At the DFT-PBEsol level, Cd3ZnS4 [Amm2] shows a lattice constant a of 4.027 Å, a lattice constant b of 8.087 Å, a lattice constant c of 11.46 Å, a density of 4.724 g/cm³, a mean distance to the nearest neighbour of 2.424 Å and a mean distance from Cd to its 4 nearest neighbours of 2.513 Å.
According to DFT-PBEsol, Cl substituting for Se in Zn2SeS [P-4m2] (under +2% of biaxial strain in the (001) plane, 1 in 8) has a lattice constant a of 3.966 Å, a lattice constant c of 5.433 Å, a mean distance from the doped site to its 4 nearest neighbours of 2.582 Å and a change in volume per atom of 1.205 %.
At the DFT-PBEsol level, Br substituting for S in Ta4SeS [P4mm] (1 in 4) shows a lattice constant a of 3.315 Å, a lattice constant c of 10.89 Å, a mean distance from the doped site to its 5 nearest neighbours of 3.108 Å and a change in volume per atom of 14.27 %.
At the DFT-r2SCAN level, orthorhombic In2GaP3 [Imm2] shows a lattice constant a of 4.057 Å, a lattice constant b of 12.20 Å and a lattice constant c of 5.771 Å.
At the DFT (LDA) level, omega-phase Zr shows a lattice constant a of 4.920 Å and a lattice constant c of 3.085 Å. In the lab, it shows a = 5.036, c = 3.109 Å (ω, 298 K, metastable, retained after high pressure).
At the DFT-r2SCAN level, hexagonal ZrSiC2 [P63mc] shows a lattice constant a of 3.307 Å and a lattice constant c of 11.25 Å.
At the DFT-r2SCAN level, cubic IrSb3 [Im-3] shows a lattice constant a of 9.327 Å. In the lab, it shows a = 9.25 Å (skutterudite).
At the DFT (LDA) level, orthorhombic ordered Sn0.5Ge0.25Si0.25 [Pmm2] (under +0.5% of biaxial strain in the (001) plane ({001} on the underlying tetragonal axes)) shows a lattice constant a of 4.213 Å, a lattice constant b of 4.266 Å and a lattice constant c of 6.001 Å.
According to DFT-PBEsol, substitutional germanium on the silicon site in orthorhombic TiSi [Cmmm] (under +1.2% of biaxial strain in the (100) plane, 25% Ge) has a lattice constant a of 3.617 Å, a lattice constant b of 4.176 Å, a lattice constant c of 3.831 Å, a mean distance from the doped site to its 12 nearest neighbours of 2.743 Å and a change in volume per atom of 1.290 %.
According to DFT-PBE, substitutional sulfur on the nitrogen site in cubic Hf4CN3 [Pm-3m] (1 in 12) has a lattice constant a of 4.607 Å, a mean distance from the doped site to its 6 nearest neighbours of 2.457 Å and a change in volume per atom of 2.923 %.
According to PBE+D3(BJ), 2H-SnS2 [P-3m1] has a lattice constant a of 3.671 Å, a lattice constant c of 5.796 Å, a density of 4.488 g/cm³, a mean distance to the nearest neighbour of 2.584 Å and a mean spacing of the layers of 5.795 Å. In the lab, SnS2 (P-3m1) shows a = 3.65, c = 5.9 Å (1T layered) and a density of 4.5 g/cm³ (288 to 298 K).
According to DFT-PBE, CdZnO2 [P3m1] has a lattice constant a of 3.443 Å and a lattice constant c of 5.701 Å.
According to DFT-PBE, substitutional gallium on the silicon site (8-fold site) in orthorhombic YbScSi2 [Amm2] (under +0.75% of biaxial strain in the (100) plane (on the ordered crystal's own axes), 25% Ga) has a lattice constant a of 3.808 Å, a lattice constant b of 4.245 Å, a lattice constant c of 10.46 Å, a mean distance from the doped site to its 2 nearest neighbours of 2.497 Å and a change in volume per atom of 1.971 %.
According to DFT-PBE, trigonal TaMoCN [P3m1] has a lattice constant a of 2.936 Å and a lattice constant c of 5.790 Å.
According to DFT-PBEsol, zinc-blende GaAs has a lattice constant a of 5.664 Å, a density of 5.287 g/cm³, a mean distance to the nearest neighbour of 2.453 Å and a mean distance from As to its 4 nearest neighbours of 2.453 Å. In the lab, GaAs (F-43m) shows a = 5.65 Å (unstrained) and a density of 5.34 g/cm³ (single crystal).
At the DFT-PBE level, substitutional palladium on the nickel site (site 1 of 3) in monoclinic Co2PtNi3Si6 [Pm] (16.7% Pd) shows a lattice constant a of 5.724 Å, a lattice constant b of 3.268 Å, a lattice constant c of 7.928 Å, a mean distance from the doped site to its 11 nearest neighbours of 2.681 Å and a change in volume per atom of 1.925 %.
At the DFT-r2SCAN level, Ge3Si3N8 [Imm2] shows a lattice constant a of 5.631 Å, a lattice constant b of 5.654 Å and a lattice constant c of 7.980 Å.
At the DFT-PBE level, substitutional tin on the indium site (site 2 of 6) in monoclinic ordered InTe0.125Se0.125S0.75 [Cm] (12.5% Sn) shows a lattice constant a of 9.324 Å, a lattice constant b of 8.186 Å, a lattice constant c of 12.14 Å, a mean distance from the doped site to its 4 nearest neighbours of 2.854 Å and a change in volume per atom of -3.980 %.
At the DFT-PBE level, As substituting for Si in Zr3Cu4Si2 [P-62m] (16.7% As) shows a lattice constant a of 6.395 Å, a lattice constant c of 3.999 Å, a mean distance from the doped site to its 3 nearest neighbours of 2.531 Å and a change in volume per atom of 0.399 %.
According to DFT-PBEsol, substitutional barium on the potassium site (10-fold site) in rhombohedral K4ZnP2 [R-3m] (1 in 16) has a lattice constant a of 5.584 Å, a mean distance from the doped site to its 10 nearest neighbours of 3.638 Å and a change in volume per atom of -0.005 %.
At the PBE+D3(BJ) level, substitutional zinc on the aluminum site (site 3 of 3) in monoclinic ordered In0.5Al0.5Se [Cm] (11.1% Zn) shows a lattice constant a of 11.43 Å, a lattice constant b of 3.934 Å, a lattice constant c of 13.44 Å, a mean distance from the doped site to its 4 nearest neighbours of 2.608 Å and a change in volume per atom of -0.903 %.
At the DFT-r2SCAN level, substitutional tungsten on the molybdenum site (site 2 of 2) in monoclinic NbMo2TiN4 [P2/m] (25% W) shows a lattice constant a of 4.977 Å, a lattice constant b of 2.870 Å, a lattice constant c of 5.674 Å, a mean distance from the doped site to its 6 nearest neighbours of 2.176 Å and a change in volume per atom of 0.051 %.
At the DFT-PBEsol level, Pb substituting for In (site 1 of 2) in InGaP2 [R3m] (1 in 8) shows a lattice constant a of 4.018 Å, a lattice constant c of 39.54 Å, a mean distance from the doped site to its 4 nearest neighbours of 2.622 Å and a change in volume per atom of 1.480 %.
According to r2SCAN+rVV10, trigonal AgSb2AlTe5 [P3m1] has a lattice constant a of 4.194 Å and a lattice constant c of 17.05 Å.